{"formula": "tetragonal Fe13Pt3", "sg": "P4/mmm, #123", "xc": "GGA-PBEsol", "mean atomic volume [Å^3/atom]": 12}
{"formula": "trigonal Ga2AlP2Sb", "sg": "P3m1, #156", "xc": "GGA-PBE", "remark": "without LO-TO splitting", "highest optical phonon frequency at Γ [cm-1]": 409}
{"formula": "CsCl-type LaHg", "xc": "AM05", "E_f [eV/atom]": -0.5}
{"formula": "orthorhombic Mo4IrPt2Ag", "sg": "Pmm2, #25", "xc": "MACE-MPA-0 (machine-learned potential)", "remark": "without LO-TO splitting", "highest optical phonon frequency at Γ [cm-1]": 216}
{"formula": "GeBiSbSe4", "sg": "I-4m2", "xc": "r²SCAN", "E_f [eV/atom]": -0.2}
{"formula": "hexagonal BaAgBi", "sg": "P63/mmc, #194", "case": "under an applied pressure of 1 GPa", "measured": "BaAgBi (P63/mmc) at ambient pressure: volume = 32.17 Å³/atom (293 K, diffraction)", "xc": "WC", "mean atomic volume [Å^3/atom]": 31}
{"formula": "rhombohedral PtSnO2", "sg": "R-3m, #166", "case": "in the PtCoO2 lattice", "xc": "r²SCAN", "D(E) averaged from about 0.2 eV below to about 0.2 eV above EF [states/eV per atom]": 0.313, "⟨vF⟩ [10⁵ m/s]": 5.351}
{"formula": "monoclinic In3Ga2As5", "sg": "Cm, #8", "case": "(100)-plane biaxial strain: -2%", "xc": "GGA-PBE", "maximum distance from As to its first-shell neighbors [Å]": 2.681, "strain component in the direction normal to (100) [%]": 1.395}
{"formula": "monoclinic Sn2Sb2Se5", "sg": "Cm, #8", "case": "(001)-plane biaxial strain: +1.6%", "xc": "GGA-PBEsol", "mean atomic volume [Å^3/atom]": 28}
{"formula": "SnSe2", "case": "2D sheet", "xc": "GGA-PBE", "valence band maximum below the vacuum level [eV]": 6.0}
{"formula": "W2TeO9", "sg": "Cm", "xc": "GGA-PBE", "E_f [eV/atom]": -1.7}
{"formula": "orthorhombic ZrTa3Si4", "sg": "Pmm2, #25", "xc": "DFT-LDA", "remark": "doubtful: it includes the strain energy of another functional's geometry", "E_f [eV/atom]": -0.4}
{"formula": "orthorhombic TaNbO5", "sg": "Pmn21, #31", "case": "(001) plane strained biaxially by +3%, remaining dimensions unchanged", "xc": "HSE06@PBE", "calculated bandgap energy [eV]": 4.2}
{"formula": "trigonal NdCrTeO6", "sg": "P-31c, #163", "xc": "PBE+U", "a [Å]": 5.226, "length of lattice vector c [Å]": 10.24}
{"formula": "trigonal GaBAsSb", "sg": "P3m1, #156", "xc": "PET-MAD-S 1.6 (machine-learned potential)", "remark": "doubtful: it relaxed to a cell whose proportions differ from the given one's by over 8%; without LO-TO splitting", "highest optical phonon frequency at Γ [cm-1]": 657}
{"formula": "tetragonal Hf3ZrO8", "sg": "P-42m, #111", "case": "-2% uniaxial deformation along [001]", "xc": "GLLB-SC", "remark": "doubtful", "hole effective mass (harmonic mean over directions) [mₑ]": 1.594}